At the r2SCAN level, Ta₂Nb₂CN₃ in I4/mmm (at a pressure of 7.5 GPa) shows a lattice constant a of 4.390 Å, a lattice constant c of 8.802 Å, a density of 11.78 g/cm³, a mean distance to the nearest neighbour of 2.178 Å, a shortest distance from Ta to its first shell of neighbours of 2.195 Å and a longest distance from Ta to its first shell of neighbours of 2.201 Å.
According to PBE, spinel ZnGa₂O₄ in Fd-3m has a volume of 10.8 Å³ per atom.
At the revPBE level, Cd₃B₂Pb₃C₂ in P-6m2 shows a density of states within about 0.2 eV of the Fermi level of 0.423 states/eV per atom.
According to PBEsol, NiPt in R-3m has a density of states within about 0.2 eV of the Fermi level of 1.473 states/eV per atom, a mean Fermi velocity of 3.345 10⁵ m/s, a spin polarisation near the Fermi level of -63.97 % and a largest spin moment on one atom of 0.775 μB. In the lab, Ni0.5Pt0.5 (alloy, Fm-3m) shows an ordered moment of 0.28 μB (for Ni, magnetic diffuse neutron scattering).
According to PBE+D3(BJ), WS₂ in P6₃/mmc (under biaxial strain of -1.2% in the (0001) plane) has a lattice constant a of 3.116 Å, a lattice constant c of 12.18 Å, a density of 8.042 g/cm³, a mean distance to the nearest neighbour of 2.400 Å, a shortest distance from W to its first shell of neighbours of 2.400 Å and a longest distance from W to its first shell of neighbours of 2.400 Å. Experiment gives unstrained WS2 (C7, P63/mmc) a = 3.16, c = 12.3 Å and a density of 7.5 g/cm³.
According to PBEsol, InGaAlAs₃ in P3m1 has a bulk modulus of 65 GPa.
At the EAM (force field) level, FeAu₇ in I4/mmm (ε_[110] = -1%, uniaxial) shows an energy relative to the unstrained cell of 0.322 meV/atom and a uniaxial stress, positive in tension of -0.622 GPa.
According to MACE-MPA-0 (machine-learned potential), Li4SiO4 in P-1 has an energy of formation of -2.49 eV per atom. In experiments on Li4SiO4 (P21/m), the formation enthalpy is -556.9 kcal/mol (298 K).